Ti3O5(OH)2 in C2/m by HSEsol => computed band-gap energy 4.88 eV [experiment: Ti3O5(OH)2 (layered trititanate, C2/m): band gap 3.65 eV (nanostructure, UV-vis diffuse reflectance)]
Gd(NO₃)(OH)₂ in P2₁, #4 by PBEsol => computed smallest valence-to-conduction band separation at the same k-point 3.50 eV
rock-salt LaN in Fm-3m by BLYP => cell parameter a 5.377 Å [experiment: a = 5.295 Å (NaCl type)]
MnGa4 in Im-3m by vdW-DF2 (remark: in its own antiferromagnetic order) => magnetic moment per atom 0.00 μB/atom
RhSn₂ in I4/mcm, #140 by OFR2 => average volume per atom 19.4 A^3/atom [experiment: volume 19.37 Å³/atom (diffraction)]
Mn3Al2Si3O12 in Ia-3d by vdW-DF2 (remark: in its own antiferromagnetic order) => magnetic moment per atom 0.00 μB/atom
NaBO2 in R-3c by r2SCANh => computed smallest valence-to-conduction band separation at the same k-point 5.81 eV
lorándite TlAsS₂, r2SCAN+rVV10 optimized structure by DD-r2SCANH with spin-orbit coupling => computed smallest valence-to-conduction band separation at the same k-point 2.51 eV [experiment: band gap 1.8 eV (lorandite)]